| crystal | symmetry | method | remark | result | expt. |
|---|---|---|---|---|---|
| Mn₄FeBe₇ | P3̄m1, #164 | DFT (r2SCAN) | - | maximum local magnetic moment 3.46 Bohr magnetons; saturation magnetization 0.00 T; absolute value of the spin polarization at EF 0.0 %; energy change from FM to the most stable non-FM ordering -103 meV per magnetic atom | - |
| ordered K₀.₅Na₀.₅MnO₂ | C2/m, #12 | r2SCAN+rVV10 | - | maximum local magnetic moment 3.22 Bohr magnetons; saturation magnetization 0.00 T; energy change from FM to the most stable non-FM ordering -71 meV per magnetic atom | - |
| BiMnO₃ | R3c, #161 | DFT (r2SCAN) | - | maximum local magnetic moment 3.42 Bohr magnetons; saturation magnetization 0.76 T; absolute value of the spin polarization at EF 100 %; energy change from FM to the most stable non-FM ordering 42 meV per magnetic atom | BiMnO3 (monoclinic distorted perovskite, C2/c): saturation moment per atom = 0.784 μB (magnetization); BiMnO3 (monoclinic perovskite, C2): ordered moment = 3.2 μB (for Mn, 20 K, neutron powder diffraction) |
| CrSbF₈ | C2/c, #15 | r2SCAN+U | the magnetic order is undecided | maximum local magnetic moment 2.42 Bohr magnetons; saturation magnetization 0.21 T; energy change from FM to the most stable non-FM ordering 0.0 meV per magnetic atom | - |
| FeAlO₂(OH)₂ | Pm, #6 | DFT (r2SCAN) | - | maximum local magnetic moment 3.83 Bohr magnetons; saturation magnetization 0.00 T; energy change from FM to the most stable non-FM ordering -42 meV per magnetic atom | - |
| BeCoF₅ | P4/n, #85 | DFT (r2SCAN) | - | maximum local magnetic moment 3.07 Bohr magnetons; saturation magnetization 0.00 T; energy change from FM to the most stable non-FM ordering -56 meV per magnetic atom | - |
| BaCaFe2O5 | P4/m | DFT (r2SCAN) | - | maximum local magnetic moment 3.54 Bohr magnetons; saturation magnetization 0.00 T; energy change from FM to the most stable non-FM ordering -277 meV per magnetic atom | - |
| GdPt2Au2 | Cmmm | DFT (r2SCAN) | - | maximum local magnetic moment 7.00 Bohr magnetons; saturation magnetization 0.00 T; absolute value of the spin polarization at EF 0.0 %; energy change from FM to the most stable non-FM ordering -2 meV per magnetic atom | - |
| KMnO2 | P21/m | r2SCAN+U | - | maximum local magnetic moment 3.28 Bohr magnetons; saturation magnetization 0.00 T; energy change from FM to the most stable non-FM ordering -46 meV per magnetic atom | - |
| LiCrVO₃ | C2, #5 | PBE+U | - | maximum local magnetic moment 2.44 Bohr magnetons; saturation magnetization 0.00 T; energy change from FM to the most stable non-FM ordering -153 meV per magnetic atom | - |
| ZrTiBi | I4/mmm, #139 | DFT (r2SCAN) | - | maximum local magnetic moment 0.85 Bohr magnetons; saturation magnetization 0.00 T; absolute value of the spin polarization at EF 0.0 %; energy change from FM to the most stable non-FM ordering -16.8 meV per magnetic atom | - |
| Ra₂FeTaO₆ | P4/mmm, #123 | PBE+U | - | maximum local magnetic moment 3.67 Bohr magnetons; saturation magnetization 0.00 T; energy change from FM to the most stable non-FM ordering -307 meV per magnetic atom | - |
| Na₃MnScO₃F₂ | P3m1, #156 | r2SCAN+U | - | maximum local magnetic moment 3.95 Bohr magnetons; saturation magnetization 0.00 T; energy change from FM to the most stable non-FM ordering -151 meV per magnetic atom | - |
| GdScN₂ | R3̄m, #166 | DFT (PBE) | - | maximum local magnetic moment 6.82 Bohr magnetons; saturation magnetization 1.52 T; absolute value of the spin polarization at EF 88 %; energy change from FM to the most stable non-FM ordering 1 meV per magnetic atom | - |
| rock-salt GdN | - | DFT (PBE) | - | maximum local magnetic moment 6.86 Bohr magnetons; saturation magnetization 2.64 T; absolute value of the spin polarization at EF 100 %; energy change from FM to the most stable non-FM ordering 4 meV per magnetic atom | saturation moment per atom = 3.3 μB (0 K); GdN (Fm-3m): ordered moment = 7 μB (film, 79.4 nm, for Gd, SQUID saturation magnetisation) |
| Cs₂BaEuI₆ | P3, #143 | DFT (PBE) | - | maximum local magnetic moment 6.92 Bohr magnetons; saturation magnetization 0.13 T; energy change from FM to the most stable non-FM ordering 0.0 meV per magnetic atom | - |
| Ba₂CoNbO₆ | C2/c, #15 | r2SCAN+U | - | maximum local magnetic moment 2.98 Bohr magnetons; saturation magnetization 0.00 T; energy change from FM to the most stable non-FM ordering -28 meV per magnetic atom | - |
| K2RuO4 | P-62m | DFT (r2SCAN) | - | maximum local magnetic moment 0.81 Bohr magnetons; saturation magnetization 0.00 T; energy change from FM to the most stable non-FM ordering -79.2 meV per magnetic atom | - |
| MgNi₆ | R3̄, #148 | DFT (r2SCAN) | - | maximum local magnetic moment 0.67 Bohr magnetons; saturation magnetization 0.52 T; absolute value of the spin polarization at EF 65 %; energy change from FM to the most stable non-FM ordering 44 meV per magnetic atom | - |
| La₂FeAlO₆ | P2₁/c, #14 | r2SCAN+U | - | maximum local magnetic moment 4.00 Bohr magnetons; saturation magnetization 0.00 T; energy change from FM to the most stable non-FM ordering -12 meV per magnetic atom | - |
| Ag₂CuF₆ | P2₁/c, #14 | DFT (r2SCAN) | - | maximum local magnetic moment 0.81 Bohr magnetons; saturation magnetization 0.00 T; energy change from FM to the most stable non-FM ordering -15 meV per magnetic atom | - |
| Rb₂IrF₆ | P3̄m1, #164 | DFT (PBE) | - | maximum local magnetic moment 0.49 Bohr magnetons; saturation magnetization 0.07 T; absolute value of the spin polarization at EF 100 %; energy change from FM to the most stable non-FM ordering 2 meV per magnetic atom | - |
| monoclinic TiO | - | DFT (r2SCAN) | the magnetic order is undecided | maximum local magnetic moment 0.23 Bohr magnetons; saturation magnetization 0.00 T; absolute value of the spin polarization at EF 0.0 %; energy change from FM to the most stable non-FM ordering -2.5 meV per magnetic atom | - |
| CoMnS₂ | R3m, #160 | r2SCAN+rVV10 | - | maximum local magnetic moment 3.99 Bohr magnetons; energy change from FM to the most stable non-FM ordering -250.2 meV per magnetic atom | - |
| double perovskite Sr₂CoReO₆ | - | DFT (r2SCAN) | - | maximum local magnetic moment 2.42 Bohr magnetons; saturation magnetization 0.00 T; energy change from FM to the most stable non-FM ordering -12 meV per magnetic atom | - |
| LuZr4Ga3 | Cmcm | DFT (r2SCAN) | - | maximum local magnetic moment 0.26 Bohr magnetons; saturation magnetization 0.00 T; absolute value of the spin polarization at EF 0.0 %; energy change from FM to the most stable non-FM ordering -7 meV per magnetic atom | - |
| FeTiO3 | P1 | r2SCAN+U | the magnetic order is undecided | maximum local magnetic moment 3.84 Bohr magnetons; saturation magnetization 0.33 T; energy change from FM to the most stable non-FM ordering -47 meV per magnetic atom | FeTiO3 (R-3): ordered moment = 4 μB (for Fe, approximate, neutron diffraction) |
| Ag₂Fe₃O₂F₇ | Ima2, #46 | r2SCAN+U | - | maximum local magnetic moment 3.85 Bohr magnetons; energy change from FM to the most stable non-FM ordering -236 meV per magnetic atom | - |
| HgFe₂Se₄ | I4̄2m, #121 | r2SCAN+rVV10 | the magnetic order is undecided | maximum local magnetic moment 3.44 Bohr magnetons; saturation magnetization 0.00 T | - |
| FeReF₆ | P1̄, #2 | r2SCAN+U | - | maximum local magnetic moment 3.48 Bohr magnetons; saturation magnetization 0.11 T; energy change from FM to the most stable non-FM ordering -37.6 meV per magnetic atom | - |
| TiHg | P4/mmm, #123 | DFT (r2SCAN) | - | maximum local magnetic moment 1.01 Bohr magnetons; saturation magnetization 0.00 T; absolute value of the spin polarization at EF 0.0 %; energy change from FM to the most stable non-FM ordering -5 meV per magnetic atom | - |
| garnet-type Na₁.₅Li₁.₅CrF₆ | - | r2SCAN+U | the magnetic order is undecided | maximum local magnetic moment 2.42 Bohr magnetons; saturation magnetization 0.30 T | - |